First-principles data

Task: estimate the DFT-r2SCAN result for RbGaSe2 in C2/c, #15.
Answer: atomic volume 30.3 Å^3/atom

Q: What does DFT-HSE06 give for Ga2S3 in Imm2?
A: The atomic volume is 22.3 Å^3/atom.
Experimentally, Ga2S3 (Cc) has a volume of 21.34 Å³/atom (294 K, diffraction).

Q: What does r²SCAN+rVV10 give for LaLuSe3 in Pnma, #62?
A: The atomic volume is 25.4 Å^3/atom.

Task: estimate the DFT-r2SCAN result for LiSrZnAlO4 in I-4, #82.
Answer: atomic volume 11.9 Å^3/atom

Q: What does DFT-r2SCAN give for Li2LuSiN3 in C2/m, #12?
A: The atomic volume is 11.0 Å^3/atom.

Q: What does DFT-r2SCAN give for LiSrAlN2 in P2_1/c, #14?
A: The atomic volume is 12.7 Å^3/atom.

Q: What does DFT-r2SCAN give for NaNb12C9S6 in P-31m, #162?
A: The atomic volume is 14.6 Å^3/atom.

Task: estimate the DFT-r2SCAN result for AcTh3Ru4 in Pm, #6.
Answer: atomic volume 23.1 Å^3/atom

Q: What does DFT-r2SCAN give for Ti2Co3Ni3 in Pmmm, #47?
A: The atomic volume is 11.4 Å^3/atom.

Q: What does r²SCAN+rVV10 give for ZnSnN2 in P-4m2?
A: The atomic volume is 13.4 Å^3/atom.

Task: estimate the DFT-r2SCAN result for Na14LiCuSi16O16N16 in P1 (no spin).
Answer: atomic volume 11.5 Å^3/atom

Q: What does HSE06+D3 give for LaCu3Se3 in Pnma, #62?
A: The atomic volume is 18.8 Å^3/atom.

Task: estimate the DFT-r2SCAN result for Mo20FeSi42 in Immm.
Answer: atomic volume 13.3 Å^3/atom

Task: estimate the r²SCAN+rVV10 result for 1T-MnO2 in P-3m1, #164.
Answer: atomic volume 10.4 Å^3/atom
In experiments on MnO2 (P42/mnm), the volume is 9.25 Å³/atom (diffraction).

Q: What does DFT-r2SCAN give for ScMg17Ge9 in I-4m2, #119?
A: The atomic volume is 21.6 Å^3/atom.

Q: What does DFT-r2SCAN give for TiCo4Ni5 in Cmmm?
A: The atomic volume is 11.0 Å^3/atom.

Q: What does r²SCAN+rVV10 give for K2Pb2O3 in I2_13, #199?
A: The atomic volume is 20.8 Å^3/atom.
In experiments on it, the volume is 21.31 Å³/atom (diffraction).

Task: estimate the DFT-r2SCAN result for OsSbP in Pmn2_1, #31.
Answer: atomic volume 18.1 Å^3/atom

Q: What does r²SCAN0 give for Ca15CuO16 in Immm, #71?
A: The atomic volume is 13.4 Å^3/atom.

Task: estimate the r²SCAN+U result for Ba6La3Cu6Ta3O25 in Cmmm, #65.
Answer: atomic volume 13.3 Å^3/atom

Task: estimate the DFT-r2SCAN result for Sc4ZrN5 in I4/m.
Answer: atomic volume 11.5 Å^3/atom

Task: estimate the DFT-HSE06 result for Si11C13 in Cm.
Answer: atomic volume 10.0 Å^3/atom

Q: What does r²SCAN+rVV10 give for TlRhTe2 in R-3m?
A: The atomic volume is 26.3 Å^3/atom.

Q: What does DFT-r2SCAN give for W2Re3 in P42/mnm?
A: The atomic volume is 15.4 Å^3/atom.